DFT results

| formula | space group | case | theory | remark | result | measured |
|---|---|---|---|---|---|---|
| VPO5 | P4/nmm, tetragonal | starting from the P4/n structure | LDA+U | - | calculated lowest direct bandgap 1.863 eV | - |
| TeOCl4 | I4/m, tetragonal | lattice parameters set to WOCl4 values | r2SCAN+rVV10 | - | G_H 17.48 GPa; Young's modulus E in the Hill approximation 42.93 GPa; Poisson's ratio from the Hill-averaged bulk and shear moduli 0.228 | - |
| LiHfPd2 | Fm-3m, cubic | - | BLYP | - | single-crystal elastic constant C44 18.69 GPa; Poisson's ratio from the Hill-averaged bulk and shear moduli 0.424 | - |
| Ga3NAs2 | Imm2, orthorhombic | - | WC | - | cell volume per atom 18.7 Å^3/atom | - |
| CsScS2 | P63/mmc, hexagonal | - | SevenNet-l3i5 (machine-learned potential) | without LO-TO splitting | top zone-centre optical mode 323 1/cm | - |
| Ni3Ag6InSb | Cm, monoclinic | -0.5% strain applied along the [010] axis | DFT-r2SCAN | - | unit-cell parameter a 8.682 Å; b-axis length 4.041 Å; c-axis length 10.64 Å; mass density 9.896 g cm⁻³; average distance from each atom to its closest neighbor 2.734 Å; shortest Ni–neighbor distance in the first coordination shell 2.696 Å | - |
| In2AlP3 | C2/m, monoclinic | +0.75% biaxial strain parallel to (001) | DFT-PBEsol | - | cell volume per atom 19.2 Å^3/atom | - |
| SrRuAl2 | Cmcm, orthorhombic | - | DFT-PBEsol | - | bulk elastic modulus 56 GPa | - |
| MgLaIrGe2 | I-4m2 | +1.2% uniaxial strain along [001] | DFT-PBEsol | - | calculated band gap E_g 0.00 eV | - |
| Cu2P2O7 | P21/c, monoclinic | - | PET-OMat-S (machine-learned potential) | without LO-TO splitting | top zone-centre optical mode 1090 1/cm | - |
| TiAg2Al | Fm-3m | - | DFT-r2SCAN | - | cell volume per atom 16.4 Å^3/atom | - |
| MgHg2Te3 | Imm2, orthorhombic | - | DFT (LDA) | - | heat of formation -0.38 eV per atom | - |
| Rb3VTe4 | I-43m | on the lattice of K3VTe4 | evGW@r2SCAN | - | calculated lowest direct bandgap 2.739 eV | - |
| TlCrF6 | R-3, rhombohedral | +0.75% biaxial strain parallel to (0001) | SevenNet-0 (machine-learned potential) | - | cell volume per atom 16.0 Å^3/atom | - |
| HfZr4In | Cmmm | - | PET-MAD-S 1.6 (machine-learned potential) | - | lowest zone-center optical phonon frequency (negative if imaginary) 99.34 1/cm | - |
| Mo2CrTaN4 | P-3m1, trigonal | - | DFT-PBEsol | - | heat of formation -0.73 eV per atom | - |
| Ag7Zr6F31 | R-3 | -0.5% uniaxial strain along [11-20] | DFT-r2SCAN | - | effective mass of electrons 0.76 m_e | - |
| Hf2TiS5Se | P3m1, trigonal | lattice parameters set to Hf2SnS5Se values | N12-SX | - | photon energy at which the absorption coefficient reaches 10 μm⁻¹ 2.209 eV; reflectance at 589 nm 30.50 %; optical constant n at 589 nm 3.421; extinction coefficient k at 589 nm 0.380; optical constant n at 193 nm 2.285; extinction coefficient k at 193 nm 1.521 | - |
| La2PdPtGa4Al8 | I4/mmm, tetragonal | - | r2SCAN+rVV10 | - | DOS near E_F (about ±0.4 eV) 0.204 states/eV per atom | - |
| DyCu2Si2 | I4/mmm | +2% uniaxial strain along [001], other dimensions held | MS-B86bl | doubtful: the cells may be in different spin or electronic states, so their differences needn't come from the stated change | DOS near E_F (about ±0.2 eV) 1.003 states/eV per atom; spin polarization near E_F -75.36 %; largest atomic spin magnetic moment 4.646 Bohr magnetons | unstrained DyCu2Si2 (I4/mmm): ordered moment = 8.3 μB (for Dy) |
| HfSiO4 | Cmmm | - | DFT-PBEsol | without LO-TO splitting | top zone-centre optical mode 853 1/cm | HfSiO4 (I41/amd): highest zone-centre phonon = 1022 cm⁻¹ (powder, Raman spectroscopy) |
| CoI3 | C2/m, monoclinic | +0.8% strain applied along the [010] axis | rev-vdW-DF2 | - | cell volume per atom 30.6 Å^3/atom | - |
| Pd2Pt4Ge3 | Amm2, orthorhombic | +2% strain applied along the [010] axis | DFT (LDA) | - | DOS near E_F (about ±0.2 eV) 0.237 states/eV per atom | - |
| Ti5NbC2As2 | Amm2, orthorhombic | - | TM | - | DOS near E_F (about ±0.2 eV) 0.416 states/eV per atom | - |
| Ga2AlB2As5 | R3m | - | DFT-r2SCAN | - | calculated band gap E_g 0.30 eV | - |
| tetragonal CaTiO3 | I4/mcm | -3% biaxial strain in the (001) plane | PET-OMat-S (machine-learned potential) | - | cell volume per atom 11.0 Å^3/atom | unstrained CaTiO3 (I4/mcm): volume = 11.76 Å³/atom (298 K, diffraction) |
| Rb3MnO4 | I-42m | at 0.5 GPa | mBEEF | - | largest atomic spin magnetic moment 1.683 Bohr magnetons | - |
| Pd4Cu3Sn2 | C2/m, monoclinic | - | PET-OMat-S (machine-learned potential) | - | lowest zone-center optical phonon frequency (negative if imaginary) 58.07 1/cm | - |
| KCdPS4 | I-4, tetragonal | - | GW (G0W0@HSE06) | - | calculated band gap E_g 4.78 eV | - |
| BaPbSn2O6 | Pmm2, orthorhombic | -4.5% biaxial strain parallel to (010) | TPSS | doubtful | hole conductivity effective mass (directional harmonic mean) 0.910 m_e | - |
| Cs3PSeS2 | Cc, monoclinic | - | PET-MAD-S 1.6 (machine-learned potential) | - | heat of formation -1.11 eV per atom | - |
| C3H6N8O6 | P-1, triclinic | at a pressure of 2 GPa | r2SCAN+D3(BJ) | - | mass density 2.060 g cm⁻³; average distance from each atom to its closest neighbor 1.161 Å; shortest C–neighbor distance in the first coordination shell 1.077 Å; longest C–neighbour distance in the first coordination sphere 1.423 Å; ΔV/V_0 -10.31 % | - |